Calculated properties

Sc2InGa2N5 (space group P-1, #2), 56% unlike-species pairs, P-1 ordering by PET-OMAD-S (machine-learned potential) => formation energy -0.82 eV per atom
Sn3Si3C4Ge2 (space group P3m1, #156), at 4 GPa by rVV10 => density of states within about 0.4 eV of the Fermi energy 0.138 states/eV per atom
Au3InSb2 (space group Cmcm), -1% uniaxial strain along [100] by SCAN => cell volume per atom 22.6 Å³ per atom
Ba2Pt4GeSb3 (space group P-4m2), +1.6% biaxial strain in the (110) plane by DFT (r2SCAN) => a 4.707 Å, cell parameter along the c axis 10.74 Å, density 10.43 g/cm³, mean nearest-neighbour (NN) spacing 2.855 Å, d_min(Pt–first shell) 2.654 Å, distance from platinum to the furthest atom in its first coordination sphere 2.790 Å
Ti4PtGa (space group I422), +0.8% biaxial strain in the (110) plane by SevenNet-l3i5 (machine-learned potential) => strain-induced change in total energy -0.216 meV per atom, average in-plane normal stress (+ tensile, − compressive) -0.230 GPa
Mn3Au11 (space group C2/m, #12) by SevenNet-l3i5 (machine-learned potential) => lowest q = 0 optical phonon frequency ν_opt (minus sign if imaginary) 17.88 cm⁻¹
Ti2NbCo3 (space group Amm2, #38), at 10 GPa by PBEsol+DMFT => calculated band gap 0.00 eV
LaH2Br (space group R-3m, #166) by PET-OMAD-S+D3(BJ) (machine-learned potential) => cell volume per atom 17.1 Å³ per atom
RhSeBr (space group P3m1, #156) by r²SCAN+rVV10 (remark: doubtful: two programs disagree under rev-vdW-DF2) => cell parameter along the c axis 6.040 Å
YNaPb2S4 (space group P2/m, #10) by LAK => calculated minimum direct energy gap 1.888 eV
fluorite-type PtAl2, +2% strain along the [111] axis, no transverse cell relaxation by BEEF-vdW => density of states within about 0.2 eV of the Fermi energy 0.406 states/eV per atom, Fermi velocity averaged over the Fermi surface 9.812 10⁵ m/s, strain-induced change in total energy 4.299 meV per atom, applied uniaxial stress (σ > 0 for tension) 3.636 GPa
RbCuF6 (space group R-3m, #166) by PBEsol+DMFT => largest paramagnetic-state d-shell local moment at long times 0.044 Bohr magnetons, max. d-shell μ_inst 1.104 Bohr magnetons
La4Ga2O (space group I4/mmm, #139) by MACE-MPA-0 (machine-learned potential) => stiffness matrix element C44 18.17 GPa, ν (Hill average) 0.318, longitudinal wave speed cL in a polycrystal 3.978 km/s, vt (polycrystal) 2.055 km/s, θD^el 227.6 K
SbRhF6 (space group R-3, #148) by rSCAN => calculated minimum direct energy gap 1.934 eV
Rb2Al2PbSn (space group P4mm), +6.75% shear strain between [110] and [001] by hybrid DFT (HSE06) => calculated band gap 0.00 eV
VZrCN (space group R3m, #160), uniaxial [0001] strain of +0.5% by DFT (PBEsol) => density of states within about 0.2 eV of the Fermi energy 0.433 states/eV per atom, Fermi velocity averaged over the Fermi surface 4.117 10⁵ m/s, strain-induced change in total energy 0.330 meV per atom, applied uniaxial stress (σ > 0 for tension) 2.043 GPa
Rb2SrCaAsP (space group Pm, #6), uniaxial [100] strain of +1.5% by hybrid DFT (HSE06) => electron effective mass m* 0.24 m_e
Pb2SeTe, two-dimensional structure by sX-LDA (remark: doubtful) => ionization potential 4.74 eV
CdHg3STe3 (space group Pmm2, #25), in the unit cell of ZnHg3STe3 by MVS => calculated band gap 1.07 eV
Cu3Au-type Mn3Ge by GAM => density of states within about 0.2 eV of the Fermi energy 1.191 states/eV per atom, Fermi velocity averaged over the Fermi surface 2.715 10⁵ m/s, spin polarization P close to the Fermi level -56.66 %, largest single-site spin moment (m_max) 3.616 Bohr magnetons; vs measured: ordered moment = 0.87 μB (powder, for Mn, saturation magnetisation per Mn)
Na2MnSnSe4 (space group I-4, #82), uniaxial [001] strain of -2.4% by DFT (PBEsol) => average strain perpendicular to the loading direction 0.729 %
Hf3SbN (space group Pm-3m) by DFT (PBEsol) (remark: doubtful: the cell is unstable against strain in DFT) => stiffness matrix element C11 124.0 GPa, stiffness matrix element C12 182.8 GPa, stiffness matrix element C44 1.73 GPa
Mg3PbH2 (space group Cmcm, #63) by SevenNet-l3i5 (machine-learned potential) (remark: doubtful: it relaxed to a cell whose proportions differ from the given one's by over 8%; without LO-TO splitting) => highest Γ-point phonon frequency 1046 cm⁻¹
BaAl2Mn2O8 (space group P-3, #147) by DFT (r2SCAN) => largest single-site spin moment (m_max) 2.629 Bohr magnetons
Rb2KI3Br6 (space group C2/m, #12) by hybrid DFT (HSE06) (remark: doubtful) => harmonic average of the effective mass of holes over crystal directions 1.424 m_e
1T-SnSe2 (space group P-3m1), +1.5% biaxial strain in the (10-10) plane by DFT-LDA => electron effective mass m* 0.36 m_e; vs measured: unstrained SnSe2 (trigonal, P-3m1): electron mass = 0.4 m_e
Pt4Ge (space group P-1, #2) by optPBE-vdW => calculated band gap 0.00 eV
CsNa2TaSe3O (space group Cm, #8), at 3 GPa by DFT (r2SCAN) => cell volume per atom 25.6 Å³ per atom
SrRuSe3 (space group Pnma, #62) by DFT (r2SCAN) (remark: without LO-TO splitting) => highest Γ-point phonon frequency 220 cm⁻¹
Fr2NiF6 (space group Fm-3m, #225), (001)-plane biaxial strain: -0.75% by DFT (r2SCAN) => harmonic average of the effective mass of holes over crystal directions 2.791 m_e
Ga7N2P2As3 (space group Cm, #8) by hybrid DFT (HSE06) => electron effective mass m* 0.11 m_e
LaPtPd2Ga2 (space group Cmmm, #65) by hybrid DFT (HSE06) => density of states within about 0.2 eV of the Fermi energy 0.381 states/eV per atom